Computed values

monoclinic Pt$_3$TiTeSe$_7$ (Cm), -0.8% (001) biaxial strain
functional: r2SCAN+D3(BJ)
atomic volume: 22.3 Å³ per atom

cubic calcium scandate (CaSc$_2$O$_4$) (Fd$\bar{3}$m)
functional: LDA
atomic volume: 12.8 Å³ per atom
experiment: CaSc2O4 (Pnma): volume 12.20 Å³/atom (diffraction)

orthorhombic triiron boride (Fe$_3$B) (Pnma), +2% (010) biaxial strain
functional: TM
magnetic moment per atom: 1.53 μB per atom

triclinic gallium(III) chloride (GaCl$_3$) (P$\bar{1}$)
functional: vdW-DF3-opt2
computed lowest direct band-gap energy E$_{dir}$: 3.769 eV

tetragonal MnFe$_4$Co$_4$Ni (P4mm), under uniaxial strain of +3% in the [110] direction
functional: PBEsol
average strain perpendicular to the loading direction: -1.060 %

tetragonal Rb$_2$KNbO$_4$ (I$\bar{4}$2m)
functional: PBEsol
atomic volume: 23.0 Å³ per atom

InPd6Te (P4/mmm), -1% uniaxial strain along [110]
functional: r²SCAN
average strain perpendicular to the loading direction: 0.363 %

CsHg2GaTe4 (I222)
functional: PBEsol
bulk modulus K: 14 GPa

PtTaNbTe6 (Cm)
functional: rVV10
formation energy from the elements: -0.30 eV per atom

PbBPO5 (P3121), at 3 GPa
functional: HSE06
ΔV/V$_0$: -2.849 %

Ga3AlTeSe3 (P3m1)
functional: r2SCAN+D3(BJ)
formation energy from the elements: -0.61 eV per atom

FeTi2S4 (Fd-3m), at 2 GPa
functional: optB88-vdW
atomic volume: 17.8 Å³ per atom